First-principles data

At the SevenNet-l3i5 (machine-learned potential) level, ordered Ga0.2Al0.8Sb (100) (Imm2) (slab thickness = 4.4 Å) shows a surface energy of 0.42 J/m².
At the SevenNet-l3i5 (machine-learned potential) level, LaAlO3 (I4/mcm) shows a volume of 11.1 Å³ per atom. Measurements on LaAlO3 (Pm-3m) find a volume of 11.11 Å³/atom (diffraction).
According to RPBE, ZnCdSnO4 (Pmc2_1) has a calculated band gap of 0.93 eV.
At the PBEsol level, O substituting for P in GaAlNP (Pmm2) (25% O) shows a lattice constant a of 3.174 Å, a lattice constant b of 3.438 Å, a lattice constant c of 5.269 Å, a mean distance from the doped site to its 4 nearest neighbours of 2.216 Å and a change in volume per atom of -4.635 %.
At the rev-vdW-DF2 level, an atomically thin sheet of MoSSe (P-3m1) (N = 4 layers) shows an ionization potential of 5.53 eV.
According to PBE, NbMoAs2 (010) (P2_1/m) (slab thickness = 6.9 Å) has a mean distance to the nearest neighbour of 2.499 Å, a distance between the film's outermost nuclei of 5.380 Å and a shortest distance between two atoms of 2.439 Å.
At the r2SCAN level, a neutral silicon-on-nickel antisite defect in CoNiSi4 (R-3m) (24-site supercell, all Δμ = 0 relative to the elemental phases) shows a formation energy of 3.46 eV.
At the PBE level, ordered NiGe0.5Si0.5 (P2_1/m) shows a lattice constant a of 5.289 Å, a lattice constant b of 3.408 Å, a lattice constant c of 5.766 Å, a density of 6.971 g/cm³, a mean distance to the nearest neighbour of 2.316 Å and a β of the conventional cell of 90.03 °.
According to optB88-vdW, VNbO4 (100) (Imm2) (slab thickness = 8.0 Å) has a net magnetic moment of 0.33 μB per atom.
According to PBEsol, TaMoN2 (11-20) (P3m1) (slab thickness = 7.7 Å) has a work function of 4.01 eV.
According to LDA, TaW3 (R-3m) (remark: doubtful: it includes the strain energy of another functional's geometry) has a formation energy of -0.06 eV per atom.
At the PBE level, cadmium substituting for aluminum (next to 6 Al and 6 Nb) in NbMoAlC (P-6m2) (x_Cd = 25%) shows a density of states within about 0.4 eV of the Fermi level of 0.542 states/eV per atom.